Computed values

PBEsol+DMFT run on TlCrVI6 in P312, (11-20) surface, 3.5 Å film finished: largest lasting moment of a d shell in the paramagnet = 4.082 μB, largest instantaneous moment of a d shell = 4.154 μB
PBEsol+DMFT run on Mg₂VI₆ (magnesium vanadium iodide) in P3̄1m, #162 finished: largest lasting moment of a d shell in the paramagnet = 3.015 μB, largest instantaneous moment of a d shell = 3.103 μB
r2SCAN+rVV10 run on CsVSe₂ (cesium vanadium selenide) in C2/c, #15, (0 0 1)-oriented surface, film 10.6 angstroms in thickness (remark: doubtful: it includes the strain energy of another functional's geometry) finished: surface energy = 0.55 J/m2
DFT-r2SCAN run on CrMnAs (chromium manganese arsenide) in P4/nmm, #129, magnesium dopant on a manganese site (Mg_Mn), substituted fraction x = 1/8 (remark: doubtful: it includes the strain energy of another functional's geometry) finished: substitution energy = -0.64 eV
DFT-r2SCAN run on PtPdTe3S, sheet finished: density of states within about 0.4 eV of the Fermi level = 0.452 states/eV per atom
sX-LDA run on Al2Si2P3Br3 in P31m finished: electron effective mass = 1.24 m_e
EAM (force field) run on intermetallic TiNi₄Cu₃ in I4/mmm, #139, (1 0 0)-oriented surface, film 3.6 angstroms in thickness finished: surface energy = 1.70 J/m2
DFT (LDA) run on CsRb₂IrO₄ (cesium rubidium iridium oxide) in I4̄m2, #119 finished: largest spin moment on one atom = 0.924 μB
DFT-PBEsol run on intermetallic Hf₄CoAg in P4/mmm, #123, (1 1 0)-oriented surface, film 8.9 angstroms in thickness finished: surface energy = 1.98 J/m2
r2SCAN+D3(BJ) run on α-PbO2-type SnO₂, tungsten dopant on a tin site (W_Sn), substituted fraction x = 1/8 finished: net spin moment of the cell = 1.968 μB
r2SCAN+rVV10 run on SnTiO₃ (tin titanium oxide) in P2₁/m, #11 finished: formation energy = -2.55 eV/atom
DFT-HSE06 run on intermetallic Pd₄AuIn in C2/m, #12, (0 1 0)-oriented surface, film 5.9 angstroms in thickness finished: work function = 4.72 eV
DFT-HSE06 run on BaRuO₄ (barium ruthenium oxide) in I4₁/a, #88 (remark: not the ground state) finished: computed band gap = 2.12 eV
vdW-DF2 run on HfVO₄ (hafnium vanadium oxide) in C2/m, #12, sulfur dopant on an oxygen site (S_O) (site 1 of 4), substituted fraction x = 1/24 finished: net spin moment of the cell = 6 μB, largest spin moment on one atom = 0.969 μB
rVV10 run on AsP in P2/m, #10, two-dimensional structure, number of layers: 1 finished: cleavage energy = 0.37 J/m2
DFT-r2SCAN run on KV3Sb5 in P6/mmm, neutral V vacancy, 27-atom cell finished: density of states within about 0.4 eV of the Fermi level = 0.513 states/eV per atom
DFT-PBEsol run on Ca₂InBiN (calcium indium bismuth nitride) in P4/mmm, #123 finished: density of states within about 0.4 eV of the Fermi level = 0.224 states/eV per atom
DFT-r2SCAN run on Co₆TiSi₄ (cobalt titanium silicide) in P6̄m2, #187 finished: volume = 11.4 Å³/atom
DFT-PBEsol run on MgZr2In in I4/mmm finished: elastic constant C13 = 71.13 GPa, elastic constant C33 = 123.1 GPa, elastic constant C44 = 79.64 GPa, Poisson's ratio (Hill average) = 0.317, longitudinal speed of sound in a polycrystal = 4.658 km/s, transverse speed of sound in a polycrystal = 2.413 km/s
DFT-PBEsol run on intermetallic Ba₂Hg in I4/mmm, #139, indium dopant on a mercury site (In_Hg), substituted fraction x = 1/9 finished: substitution energy = 0.19 eV
DFT-r2SCAN run on V in Im3̄m, #229, titanium at a substitutional site (Ti_V), with 3.12% titanium finished: lattice constant a = 2.991 Å, mean distance from the doped site to its 8 nearest neighbours = 2.652 Å, change in volume per atom = 0.742 %
DFT-r2SCAN run on TiNiCu2, (001) film, about 10 Å thick ({001} on the underlying tetragonal axes), with Co for the outermost Cu finished: density of states within about 0.2 eV of the Fermi level = 0.654 states/eV per atom
r2SCAN+rVV10 run on intermetallic TiRhCoZn in F4̄3m, #216 finished: volume = 12.8 Å³/atom
DFT-r2SCAN run on Cd₂Ta₂O₇ (cadmium tantalum oxide) in C2/m, #12 finished: volume = 15.6 Å³/atom [measured: Cd2Ta2O7 (Fd-3m): volume = 12.71 Å³/atom (diffraction)]
DFT-r2SCAN run on Cs₂PtF₆ (cesium platinum fluoride) in P3̄m1, #164, (112̄0)-oriented surface, film 9.3 angstroms in thickness finished: ionization potential = 6.48 eV
DFT-PBEsol run on intermetallic Mg₂ScCu in P4mm, #99, zinc dopant on a magnesium site (Zn_Mg) (4-fold site), with 25% zinc finished: density of states within about 0.4 eV of the Fermi level = 0.645 states/eV per atom
r2SCAN+D3(BJ) run on La₆Al₂O (lanthanum aluminum oxide) in Fm3̄m, #225, neutral vacancy on the oxygen sublattice (V_O), periodic cell with 36 atoms finished: density of states within about 0.4 eV of the Fermi level = 0.970 states/eV per atom
DFT-PBEsol run on ScTiNi in Pnma finished: lowest optical phonon at the zone centre (negative if imaginary) = 105.2 cm⁻¹
rigid-ion Morse (force field) run on GdScO3 in P21/m finished: lowest optical phonon at the zone centre (negative if imaginary) = 88.77 cm⁻¹
GAM run on ScInO (scandium indium oxide) in R3̄m, #166, (101̄1)-oriented surface, film 11.8 angstroms in thickness (remark: doubtful) finished: density of states within about 0.2 eV of the Fermi level = 0.298 states/eV per atom
DFT-r2SCAN run on intermetallic Co₂PtNi₂ in I4/mmm, #139, (1 1 0)-oriented surface, film 7.3 angstroms in thickness finished: surface energy = 2.25 J/m2
DFT-r2SCAN run on UPbO4 in Pbcm finished: computed widest gap near the Fermi level = 1.685 eV, computed gap between filled and empty levels = 1.685 eV